DFT results

HfMoSi (Pnma)
functional: LAK
remark: doubtful: it includes the strain energy of another functional's geometry
formation energy from the elements: -0.71 eV atom⁻¹

FePt (R-3m, #166)
functional: DFT-PBE
formation energy from the elements: -0.12 eV atom⁻¹
experiment: FePt (P4/mmm): formation enthalpy = -45.9 kJ/mol (give or take 0.02)

LaAlO3 (R3, #146)
functional: SevenNet-0 (machine-learned potential)
formation energy from the elements: -3.01 eV atom⁻¹
experiment: La2Al2O6 (R-3c): formation enthalpy = -3588 kJ/mol (298 K)

InBC (P-6m2, #187)
functional: DFT-PBEsol
formation energy from the elements: 0.42 eV atom⁻¹

AlGa2As3 (Imm2, #44)
functional: DFT-PBE
formation energy from the elements: -0.40 eV atom⁻¹

WC-type HfN
functional: DFT-PBEsol
formation energy from the elements: -1.57 eV atom⁻¹
experiment: HfN (NaCl type, Fm-3m): formation enthalpy = -369.4 kJ/mol

InBa2NbO6 (P4/mmm, #123)
functional: SevenNet-0 (machine-learned potential)
formation energy from the elements: -2.54 eV atom⁻¹

Ni2Al (P-3m1, #164)
functional: SevenNet-l3i5 (machine-learned potential)
formation energy from the elements: -0.52 eV atom⁻¹

HfNbMo2C2 (P3m1, #156)
functional: PET-OMat-S (machine-learned potential)
formation energy from the elements: -0.39 eV atom⁻¹

In2Al3As3Sb2 (R3m, #160)
functional: DFT-PBEsol
formation energy from the elements: -0.20 eV atom⁻¹

RbY2CuS4 (Cmcm, #63)
functional: PET-MAD-S 1.6 (machine-learned potential)
formation energy from the elements: -1.96 eV atom⁻¹

CaHfMn4Si4 (C2/m, #12)
functional: PET-OMat-S (machine-learned potential)
formation energy from the elements: -0.50 eV atom⁻¹